Crystal & Space group & Case & Theory & Remark & Result & experiment \\
\hline
Si5C4Ge & Cm & neutral C vacancy (site 4 of 4), 30-atom cell, from the pure elements & DFT (PBEsol) & - & defect formation energy 1.20 eV & - \\
Mg3Zn2HgO6 & C2 & (100) surface, 4.9 Å film & DFT (PBE) & - & E$_{vac}$ − E$_{VBM}$ 5.80 eV & - \\
Ca3AsCl3 & Pm-3m & neutral Cl interstitial, 28-atom cell, from the pure elements & DFT (PBEsol) & - & defect formation energy -0.45 eV & - \\
orthorhombic GeSe$_2$(010) slab & Fdd2 & 9.7 Å thick film & PBE0@PBE & - & calculated minimum vertical band gap 3.119 eV & bulk GeSe2 (P21/c): band gap 2.74 eV (at an unstated temperature) \\
orthorhombic Hg$_2$ZnTe$_3$(010) slab & Imm2 & 13.8 Å thick film & DFT (r2SCAN) & - & surface formation energy 0.16 J m-2 & - \\
Zr$_3$S$_4$Se$_2$ & - & neutral Zr-site vacancy (site 2 of 2) in a sheet, 27-atom supercell & DFT (LDA) & - & work function Φ 6.57 eV & - \\
trigonal FeCo$_3$Pd$_2$ & P3m1 & Cu-for-Fe substitution (next to 6 Fe and 6 Pd), with 16.7% copper & DFT (PBEsol) & - & unit cell dimension a 2.599 angstrom; lattice constant c 24.84 angstrom; doped-site bond distance d$_{avg}$, averaged over the 12 nearest neighbours 2.612 angstrom; change in average atomic volume -0.086 % & - \\
trigonal ScGe$_2$SbS$_5$ & P3m1 & freestanding sheet, 1-layer & rev-vdW-DF2 & doubtful & E$_{vac}$ − E$_{VBM}$ 6.59 eV & - \\
GeSiO4 & I41md & (110) surface, 4.3 Å film & DFT (PBEsol) & - & E$_{vac}$ − E$_{CBM}$ 5.52 eV & - \\
orthorhombic Au$_2$PbPSb & Amm2 & - & PET-OMAD-S (machine-learned potential) & - & formation energy 0.07 eV per atom & - \\
Mg2Co & P6222 & - & EAM (force field) & doubtful: it relaxed to a cell whose proportions differ from the given one's by over 8% & volume 19.1 A^3/atom & - \\
Al2PAs & R3m & (11-20) surface, 17.8 Å film & DFT (PBEsol) & - & nearest-neighbor distance averaged over all atoms 2.381 angstrom; slab thickness between the outermost nuclei 16.45 angstrom; min. internuclear distance 2.323 angstrom & - \\
InAs & - & film with its surfaces parallel to the (110) planes, ca. 11 Å thick, outermost arsenic exchanged for phosphorus & DFT (PBEsol) & - & E$_{vac}$ − E$_{VBM}$ 5.02 eV & - \\
orthorhombic HfTiSiGe & Pmmm & - & DFT (PBEsol) & doubtful: it includes the strain energy of another functional's geometry & formation energy referenced to the Pmmm phases of Ti$_2$SiGe and Hf$_2$SiGe 30.50 meV per atom & - \\
MnP-type CrP & Pnma & (100) surface, 8.0 Å film & DFT (r2SCAN) & doubtful & work function Φ 4.78 eV & - \\
trigonal ZrMoTeO$_8$ & P3m1 & - & DFT (PBE) & doubtful & hole effective mass (harmonic mean over directions) 4.579 m_e & - \\
ZrMoTe4 & P21/m & - & rVV10 & - & formation energy -0.45 eV per atom & - \\
perovskite CaMnO$_3$ & Pnma & N-for-O substitution (5-fold site), with 8.33% nitrogen & DFT (PBE) & not the ground state & unit cell dimension a 5.390 angstrom; b lattice parameter 7.479 angstrom; lattice constant c 5.326 angstrom; doped-site bond distance d$_{avg}$, averaged over the 2 nearest neighbours 1.824 angstrom; change in average atomic volume 1.007 % & - \\
monoclinic In$_4$Al$_2$N$_4$AsP & Cm & - & DFT (LDA) & - & formation energy referenced to the Cm phases of In$_2$AlN$_2$P and In$_2$AlN$_2$As 2.202 meV per atom & - \\
hexagonal ScSn$_3$ & P6$_3$/mmc & neutral C interstitial, 24-atom supercell & DFT (PBEsol) & - & largest displacement magnitude among host-lattice atoms 0.099 angstrom & - \\
hexagonal Mn$_3$Sn(0001) slab & P6$_3$/mmc & 6.5 Å thick film & DFT (LDA) & - & near-Fermi-level density of states (DOS, window half-width ≈ 0.2 eV) 1.506 states/eV per atom; spin polarisation near the Fermi level 1.43 %; maximum site-projected spin moment 2.599 μB & - \\
orthorhombic WMo(001) slab & Imma & 13.5 Å thick film & DFT (LDA) & doubtful: it includes the strain energy of another functional's geometry & surface formation energy 3.42 J m-2 & - \\
orthorhombic Mn$_2$ZnS$_3$ & Immm & - & DFT (PBEsol) & not the ground state; without LO-TO splitting & highest-frequency Γ mode without LO–TO splitting 272 1/cm & - \\
tetragonal YRu$_2$Si$_2$(100) slab & I4/mmm & 6.2 Å thick film & rev-vdW-DF2 & doubtful: it includes the strain energy of another functional's geometry & surface formation energy 2.44 J m-2 & - \\
CdHg2Te3 & P3m1 & Br substituting for Te (next to 4 Hg), 1 in 12 & DFT (LDA) & doubtful & energy of substitution -0.11 eV & - \\
cubic SrZrO$_3$ & Pm$\bar{3}$m & - & LDA+U & - & volume 13.8 A^3/atom & SrZrO3 (Pnma): volume 13.79 Å³/atom (diffraction) \\
monoclinic Ge$_5$Si$_9$ & C2 & neutral Ge-site vacancy (site 2 of 3), 28-atom supercell, Si-rich conditions & DFT (r2SCAN) & doubtful: it includes the strain energy of another functional's geometry & defect formation energy 4.38 eV & - \\
LaYO3 & P3m1 & neutral La vacancy, 30-atom cell, from the pure elements & SevenNet-0 (machine-learned potential) & - & defect formation energy 11.62 eV & - \\
B19 WIr(001) slab & Pmma & 9.7 Å thick film & DFT (r2SCAN) & - & work function Φ 5.15 eV & - \\
monoclinic AlCu(100) slab & C2/m & 3.8 Å thick film & MACE-MPA-0 (machine-learned potential) & - & surface formation energy 1.20 J m-2 & - \\
monoclinic NaBiO$_2$(001) slab & C2/c & 9.6 Å thick film & revPBE & - & calculated minimum vertical band gap 1.756 eV & - \\
Ba2SrTi3O9 & P4mm & Ga substituting for Ti (site 3 of 3), 1 in 6 & DFT (PBE) & - & energy of substitution 5.82 eV & - \\